Q: What does r2SCAN0 give for Cu6V2S4TeSe3 in Cm (-0.5% biaxial strain in the (001) plane)?
A: The theoretical smallest direct gap is 2.655 eV.

Task: estimate the LDA result for AuAgLa$_{2}$O$_{4}$ in #2 (+2% uniaxial strain along [010]).
Answer: theoretical smallest direct gap 1.763 eV

Q: What does PBEsol give for CuAuAl2Se4 in I-4?
A: The theoretical smallest direct gap is 0.518 eV.

Q: What does LDA give for Mg3Sn2ZnO6 in P4mm?
A: The theoretical smallest direct gap is 1.905 eV.

Task: estimate the SCAN result for HgBe$_{3}$Se$_{4}$ in #215.
Answer: theoretical smallest direct gap 1.957 eV

Task: estimate the PBEsol+D3(BJ) result for Mg6Te5Se in C2/m (+2.4% shear strain between [001] and [010]).
Answer: theoretical smallest direct gap 0.507 eV

Q: What does DD-RSH-CAM give for SiO2 in I41/amd (+1% uniaxial strain along [100], other dimensions held)?
A: The theoretical smallest direct gap is 11.80 eV.
In the lab, unstrained SiO2 (P42/mnm) shows an optical gap of 8.75 eV (single crystal, 290 K, optical absorption threshold).

Task: estimate the r2SCAN+D3(BJ) result for CaH$_{2}$ in #225.
Answer: theoretical smallest direct gap 3.451 eV